Calculated properties

| Compound | Symmetry | Case | Functional | Calculated E<sub>g</sub> (direct) [eV] | experiment |
|---|---|---|---|---|---|
| magnesium mercury zinc telluride MgHg<sub>2</sub>ZnTe<sub>4</sub> | R3m | - | r²SCAN+D3(BJ)-ATM | 0.551 | - |
| YAlWO6 | P312 | - | hybrid DFT (HSE06) | 4.760 | - |
| PtSeSO<sub>8</sub> | Cm | biaxial ε<sub>∥</sub> = -0.8%, (010) plane | HSE06+D3(BJ) | 3.717 | - |
| La3CuSnSe7 | P63, no. 173 | +2.4% equibiaxial strain in (0001), other strain components zero | HISS | 2.749 | - |
| SO2 | P212121 | - | HSE06+D3 | 4.784 | - |
| lithium barium phosphide Li<sub>4</sub>BaP<sub>2</sub> | R-3m | - | GW (G0W0 from PBEsol) | 2.031 | - |
| K<sub>4</sub>H<sub>2</sub>ClBr | P2/m | P = 4 GPa | evGW0@r²SCAN | 7.439 | - |
| B<sub>7</sub>N<sub>4</sub>As<sub>3</sub> | I-4m2 | - | hybrid DFT (HSE06) | 0.830 | - |
| Sc<sub>2</sub>O<sub>2</sub>ClI | P4mm | - | HSE12s | 3.945 | - |
| KLiZnSe2 | I-4m2 | - | evGW0@r²SCAN | 3.595 | - |
| SnCd2Zn3Te6 | P3m1 | - | GW (G0W0 from r²SCAN) | 1.646 | - |
| scandium indium nitride Sc<sub>3</sub>InN<sub>4</sub> | I4/mmm | - | hybrid DFT (HSE06) | 1.802 | - |
| rubidium cesium platinum carbide RbCsPtC<sub>2</sub> | P3m1 | - | GW (G0W0 from r²SCAN) | 1.993 | - |
| Sc4In2YN7 | R3m | - | hybrid DFT (HSE06) | 2.465 | - |
| sodium yttrium silver selenide NaY<sub>2</sub>AgSe<sub>4</sub> | P2/m | P = 2 GPa | hybrid DFT (HSE06) | 2.824 | - |
| magnesium cadmium zinc telluride Mg<sub>2</sub>CdZn<sub>2</sub>Te<sub>5</sub> | Imm2 | - | hybrid DFT (HSE06) | 2.270 | - |
| Al<sub>3</sub>BP<sub>4</sub> | Pmm2 | - | hybrid DFT (HSE06) | 1.652 | - |
| Zn2SeTe | P3m1 | - | TPSSh | 1.399 | ZnSe0.5Te0.5 (alloy, F-43m): band gap = 2.12 eV |
| calcium cadmium fluoride CaCdF<sub>4</sub> | I4<sub>1</sub>/amd | - | AK13 | 6.549 | - |
| GeBi<sub>4</sub>Te<sub>7</sub> | P-3m1 | - | hybrid DFT (HSE06) | 0.951 | band gap = 0.21 eV (powder, temperature dependence of resistivity in the intrinsic region) |
| OF2 | I41/amd | - | HISS | 7.330 | - |
| BaH<sub>2</sub>CdO<sub>2</sub>Cl<sub>2</sub> | P3m1 | - | DFT (r2SCAN) | 3.755 | - |
| K2NiF4-type C2S | - | - | BEEF-vdW | 5.256 | - |
| NaIn2GaBr4 | P2/m | on the lattice of NaIn2GaI4 | DFT (r2SCAN) | 2.263 | - |
| Zn<sub>4</sub>SnTe<sub>2</sub>Se<sub>3</sub> | Cm | - | hybrid DFT (HSE06) | 2.059 | - |
| ScNaFr<sub>2</sub>Br<sub>2</sub>Cl<sub>4</sub> | I4/mmm | constrained to the Fr<sub>2</sub>AgScBr<sub>2</sub>Cl<sub>4</sub> lattice | AM05 | 3.605 | - |
| scheelite-type lutetium orthovanadate | I4<sub>1</sub>/a | - | HSE12s | 4.750 | LuVO4 (I41/amd): band gap = 3.76 eV (optical absorption) |
| Ga<sub>2</sub>Se<sub>2</sub>Te | I4<sub>1</sub>md | biaxial ε<sub>∥</sub> = +4.5%, (100) plane | B1WC | 2.116 | - |
| silver rubidium gallium fluoride AgRb<sub>2</sub>GaF<sub>6</sub> | P-3m1 | - | hybrid DFT (HSE06) | 5.040 | - |
| RbBeP | P63/mmc | - | hybrid DFT (HSE06) | 1.629 | - |
| Zr<sub>2</sub>La<sub>2</sub>O<sub>5</sub>Te<sub>2</sub> | I4/mmm | P = 12 GPa | CAM-B3LYP | 3.976 | - |
| ZnTiF6 | R-3 | - | DFT (PBEsol) | 4.368 | - |